Simulation summary

Compound & Symmetry & System & Method & Remark & Result & lab value \\
\hline
rhombohedral BiAg3Rb2KSb & R3m, rhombohedral & - & optB88-vdW & - & theoretical lowest direct bandgap 1.353 eV & - \\
LiNbO3-type MgTiO$_{3}$ & - & uniaxial strain ε = +2.25% along [1$\bar{1}$00] & r²SCAN & - & theoretical lowest direct bandgap 4.008 eV & unstrained MgTiO3 (R-3): band gap 3.7 eV (298 K) \\
BaBi$_{2}$HfO$_{6}$ & #146 & - & HSE & - & theoretical lowest direct bandgap 4.183 eV; median optical transition energy E$_{med}$ 7.942 eV & - \\
AlGaNb$_{2}$O$_{8}$ & #8 & - & TASK & - & theoretical lowest direct bandgap 4.747 eV & - \\
Ge$_{2}$As$_{2}$Te$_{5}$ & #164 & - & GLLB-SC & - & theoretical lowest direct bandgap 0.639 eV & - \\
coesite (SiO2) & C2/c & +1.6% biaxial strain in the (010) plane & mBJ & - & theoretical lowest direct bandgap 8.026 eV & unstrained SiO2 (P42/mnm): optical gap 8.75 eV (single crystal, 290 K, optical absorption threshold) \\
Mg$_{3}$Pb$_{4}$S$_{7}$ & #166 & [1$\bar{1}$00], [0001] shear strain component = +2.25% & HSE & - & theoretical lowest direct bandgap 1.356 eV; strain energy E$_{s}$ 1.663 meV atom⁻¹; tangential stress 1.042 GPa & - \\
C$_{4}$H$_{12}$F$_{4}$O$_{2}$Se$_{2}$Sn$_{2}$ & #2 & P = 1 GPa & DD-r²SCANH & - & theoretical lowest direct bandgap 6.442 eV & - \\
B$_{5}$AlN$_{4}$As$_{2}$ & #146 & - & SCAN & - & theoretical lowest direct bandgap 2.302 eV & - \\
C$_{6}$Cl$_{4}$O$_{2}$ & #14 & P = 4.5 GPa & DFT-LDA & - & theoretical lowest direct bandgap 1.042 eV & - \\
CS2 & Cmce & -1.6% biaxial strain in the (001) plane & HSE06+D3 & - & theoretical lowest direct bandgap 4.289 eV; median optical transition energy E$_{med}$ 5.288 eV & - \\
W$_{2}$MoSe$_{6}$ & #187 & P = 1 GPa & mTASK & - & theoretical lowest direct bandgap 1.430 eV & - \\
ZnGeP$_{2}$ & #39 & - & GGA-PBEsol & doubtful: the gap is so narrow that the bands may be crossed or inverted & theoretical lowest direct bandgap 0.297 eV & ZnGeP2 (I-42d): smallest direct gap 2.39 eV (300 K, reflectance spectra) \\
Pb$_{2}$Hg$_{2}$SSe$_{3}$ & #8 & - & GW (G0W0@r²SCAN) & - & theoretical lowest direct bandgap 1.351 eV & - \\
As$_{2}$S$_{2}$Se & #166 & +1.5% biaxial strain parallel to (0001) & HSE06+D3 & - & theoretical lowest direct bandgap 1.374 eV; directionally averaged hole effective mass (harmonic mean) 0.594 m_e; strain energy E$_{s}$ 4.260 meV atom⁻¹; half-trace of the in-plane stress tensor (compression negative) 2.118 GPa & - \\
Li2CuSbS4 & Pc & +1% biaxial strain in the (001) plane & TASK & - & theoretical lowest direct bandgap 1.493 eV & - \\
CdGeP$_{2}$ chalcopyrite & - & - & SCAN0 & - & theoretical lowest direct bandgap 2.628 eV & band gap 1.72 eV (chalcopyrite) \\
Li$_{4}$ZrS$_{4}$ & #121 & - & PBE0-1/3 & - & theoretical lowest direct bandgap 5.622 eV; median optical transition energy E$_{med}$ 8.568 eV & - \\
KIF$_{6}$ & #166 & - & HSE & - & theoretical lowest direct bandgap 5.142 eV; directionally averaged hole effective mass (harmonic mean) 3.771 m_e; median optical transition energy E$_{med}$ 9.445 eV & - \\
Ca$_{4}$SnGeTe$_{6}$ & #12 & - & HSE & - & theoretical lowest direct bandgap 1.585 eV; directionally averaged hole effective mass (harmonic mean) 0.301 m_e & - \\
PbZrO$_{3}$ & #11 & uniaxial strain ε = +2.4% along [010] & SCAN0 & - & theoretical lowest direct bandgap 5.114 eV & - \\
Pb$_{4}$SnSe$_{3}$Te$_{2}$ & #107 & - & HSE & - & theoretical lowest direct bandgap 0.660 eV & - \\
CdZrSi$_{2}$O$_{7}$ & #5 & uniaxial strain ε = -1.5% along [100] & evGW@r²SCAN & - & theoretical lowest direct bandgap 6.930 eV & - \\
C10H15N3O8 & P1 & at 4 GPa & GLLB-SC & - & theoretical lowest direct bandgap 6.147 eV & - \\